DFT results

| crystal | symmetry | system | expt. | method | remark | result |
|---|---|---|---|---|---|---|
| CaAl2B2O7 | R32 | P = 2 GPa | - | MACE-MPA-0 (machine-learned potential) | - | volume 13.2 Å³/atom |
| CsCo2P2 | I4/mmm | [001] axis strained uniaxially by -1.6% | - | PBEsol | - | density of states within about 0.2 eV of the Fermi level 0.457 states/eV per atom; energy relative to the unstrained cell 1.243 meV/atom; uniaxial stress, positive in tension -1.267 GPa |
| Sn2SiGeO8 | I-4m2 | - | - | r²SCAN+D3(BJ)-ATM | - | lowest optical phonon at the zone centre (negative if imaginary) 116.1 cm⁻¹; mean electronic relative permittivity 3.806; long-wavelength refractive index (mean over directions) 1.951; birefringence (extraordinary less ordinary index) 0.056 |
| AgInTe2 | I-42d | - | volume 33.02 Å³/atom (diffraction) | HSE06 | - | volume 34.2 Å³/atom |
| CH2As4 | Pm | - | - | r²SCAN+D3(BJ) | - | formation energy 0.31 eV/atom |
| Mg4LaCd | P4/mmm | - | - | MACE-MPA-0 (machine-learned potential) | without LO-TO splitting | highest zone-center phonon 193 cm-1 |
| perovskite YRuO3 | - | - | - | r²SCAN | - | formation energy -2.44 eV/atom |
| PtCuGa2 | I-4m2 | - | - | LDA | - | formation energy -0.35 eV/atom |